At the LDA level, rock-salt germanium selenide shows a volume per atom of 21 Å3/atom. Experimentally, GeSe (Pnma) has a volume of 22.57 Å³/atom (diffraction).

According to r²SCAN, NiMoO$_3$F$_2$ (Cmcm) has a maximum site-projected spin moment of 1.760 Bohr magnetons.

According to MACE-MPA-0 (machine-learned potential), Al5PAs4 (Cm) has a volume per atom of 23 Å3/atom.

At the SCAN level, ScZnInO$_4$ (scandium zinc indium oxide) (R3m) shows a theoretical E$_g$ (direct) of 2.119 eV.